Simulation summary

| formula | space group | system | theory | remark | result | observed |
|---|---|---|---|---|---|---|
| B11 AgTi | - | [100]–[001] shear strain: +1.2% | MACE-MPA-0 (machine-learned potential) | - | energy relative to the unstrained structure 0.430 meV/atom; shearing stress (τ) 0.651 GPa | - |
| GaTa2C MAX phase | P63/mmc, No. 194 | biaxially strained by +2.4% in the (0001) plane, cell otherwise fixed | DFT (r2SCAN) | - | calculated band gap 0.0 eV | - |
| ZrAl3-type InPd3 | I4/mmm, No. 139 | +2% (100) biaxial strain | MS2 | - | energy relative to the unstrained structure 6.147 meV/atom; average in-plane normal stress (+ tensile, − compressive) 3.279 GPa | - |
| TaCr2 | Fd-3m | +1% uniaxial strain along [111] | DFT (r2SCAN) | - | V/N 14 Å³ per atom | unstrained TaCr2 (P63/mmc): volume = 14.11 Å³/atom (diffraction) |
| GaIn2Ag3Te6 | C2, No. 5 | - | r²SCAN+D3(BJ)-ATM | doubtful: the gap is so narrow that the bands may be inverted | CBM effective mass 0.04 mₑ | - |
| Al4PAs3 | Amm2 | at 4 GPa | DFT-PBEsol | - | calculated band gap 1.1 eV | - |
| In2ScBN4 | C2/m, No. 12 | - | DFT (r2SCAN) | doubtful | hole effective mass m_h* harmonically averaged over directions 0.643 mₑ | - |
| Zn6S3Se2Te | P3m1, No. 156 | - | DFT-PBEsol | - | calculated band gap 0.3 eV | - |
| In4P3Sb | Amm2, No. 38 | - | SOGGA | - | lowest zone-centre optic mode frequency (negative when imaginary) 32.28 cm⁻¹ | - |
| NbAlMg2O6 | Fm-3m, No. 225 | - | N12-SX | doubtful | hole effective mass m_h* harmonically averaged over directions 1.369 mₑ | - |
| RuTi5 | Cmmm, No. 65 | uniaxial strain ∥ [100]: +2% | r²SCAN+SOC | - | V/N 16 Å³ per atom | - |
| Ba5Sb2OTe | P4/mmm, No. 123 | - | hybrid DFT (HSE06) | - | calculated band gap 1.1 eV | - |
| FePdNi | I4mm | - | DFT (LDA) | - | density of states N(E) averaged over approximately E_F ± 0.2 eV 0.816 states/eV per atom; Fermi-surface average of v_F 3.754 10⁵ m/s; DOS spin polarization near E_F -54.65 %; largest on-site spin moment 2.681 μ_B | - |
| NaGaH | R-3m | - | OFR2 | - | V/N 17 Å³ per atom | - |
| Cu5Mg | Cmmm, No. 65 | - | MACE-MPA-0 (machine-learned potential) | - | E_form 0.0 eV per atom | - |
| AlPt2Mg | I4/mmm, No. 139 | - | PET-OMat-S (machine-learned potential) | - | lowest zone-centre optic mode frequency (negative when imaginary) 65.59 cm⁻¹ | - |